At the PBEsol level, titanium orthosilicate (No. 31) shows a volume of 9 Å³ per atom.
According to PW91, face-centered cubic gold has a volume of 18 Å³ per atom. As measured, it has a volume of 16.88 Å³/atom (293 K, diffraction).